DFT results

crystal; symmetry; system; theory; remark; result; measured
Cd2Ag3; Immm; -; DFT (PBEsol); -; volume 18 Å³/atom; -
MgPb4Se5; C2/m; -; r2SCAN meta-GGA; -; electron band mass 0.22 m0; -
Ta3Ru; Immm; -; SCAN+rVV10; -; volume 16 Å³/atom; -
MgLa2InN; P4/mmm; -; DFT (PBEsol); -; "min. optical phonon freq. at Γ (imag. as negative) 59.31 1/cm; ab-plane electron-phonon resistivity at 300 K 47.51 uOhm cm; c-axis electron-phonon resistivity at 300 K 46.39 uOhm cm; λep 0.304; electronic mean free path at T = 300 K 7.526 nm"; -
Ru6Zn4SiGe; C2/m; -; r2SCAN meta-GGA; -; "average distance d_avg from Si to the 8 nearest atoms 2.506 Å; average distance d_avg from Ge to the 8 nearest atoms 2.533 Å"; -
Sc2SSe2; Immm; -; r2SCAN0; -; computed electronic band gap 2.2 eV; -
AuPd4; I4/mmm; -; DFT (PBEsol); -; min. optical phonon freq. at Γ (imag. as negative) 102.9 1/cm; -
Nb3B4; Immm; -; r2SCAN meta-GGA; -; "a 3.145 Å; b lattice parameter 3.303 Å; c lattice constant 14.09 Å; mass density 7.304 g/cm^3; average nearest-neighbor distance 2.071 Å; smallest first-neighbour distance of boron 1.809 Å"; a = 3.137, b = 3.305, c = 14.82 Å (diffraction, on the paper's own axes), density = 7.333 g/cm³ (D7b, orthorhombic, calculated from the unit cell)
ordered Ba0.25Ca0.75Pb2; R32; -; DFT-LDA; without LO-TO splitting; highest Γ-point phonon frequency 159 1/cm; -
PdSi2; I4/mcm; -; TM; -; volume 15 Å³/atom; -
Ge2Si; I41/amd; +1% biaxial strain in the (110) plane; r2SCAN meta-GGA; -; "energy relative to the unstrained structure 1.909 meV atom⁻¹; average of the two in-plane principal stresses (tension taken as positive) 1.524 GPa"; -
rock salt MgSe; -; [001] axis strained uniaxially by +3.6%; DD-r2SCANH; -; computed Eg (direct) 4.045 eV; unstrained MgSe (zincblende, F-43m): band gap = 4.0 eV